DFT results

crystal	symmetry	case	theory	remark	result	measured
Bi₄SeS₅	C2/m	(201) surface	r2SCAN	on (201), next to Bi and S	energy barrier for dissociating gaseous H₂ on the surface (r²SCAN) 0.72 eV; kinetic barrier to dissociation of surface-bound H₂ with the r2SCAN meta-GGA 0.79 eV; transition-state (TS) energy for H₂ splitting at the r2SCAN level 0.72 eV; r2SCAN dissociative adsorption energy of H₂ (adjacent fragments) -0.02 eV	-
W₂VO₆	P4₂/mnm	-	r2SCAN	-	formation energy -2.31 eV/atom	-
Cu2InAlSe2S2	P1	-	r2SCAN	-	minimum directional electron effective mass 0.16 m_0; effective electron mass mn* in the direction of largest mass 0.19 m_0; splitting between the lowest and next conduction bands at the conduction band minimum 1.36 eV; smallest splitting between the lowest and next conduction bands near the conduction band minimum 1.28 eV; energy separation between the CBM and the opposite-spin conduction band edge 0.00 eV; hole effective mass in the lightest direction 0.47 m_0	-
Er₃TlTe₂	C2/m	neutral thallium vacancy	r2SCAN+rVV10	4f moments left out	vacancy-induced Δμ_tot 0.00 Bohr magnetons	-
tusionite (MnSnB₂O₆)	-	-	r2SCAN+U (on a learned potential's structures, which DFT didn't relax again where its forces were small, with any size correction from that potential's own relaxations)	-	Em (H_i, 3D) 1.001 eV	-
Cr₂PbTl₂O₈	R3̄m	(112̄0) surface, against: GaAs	r2SCAN+rVV10	the crystal distorts in a learned potential	ionization energy (IE) calculated with a semilocal XC functional 7.08 eV; EA (semi-local DFT) 4.94 eV	-
spinel Rh₂CoO₄	-	-	HSE06	-	maximum local moment m_max 2.52 Bohr magnetons; saturation magnetic polarisation Js 0.00 T; energy gain of the FM state over the most stable alternative spin configuration -4 meV per magnetic atom	ordered moment 3.11 μB (for Co, at 4 K, by neutron diffraction, on a powder)
Cu3Nb2O8	P-1	-	r2SCAN+U	-	volume per atom 11.5 A^3/atom	-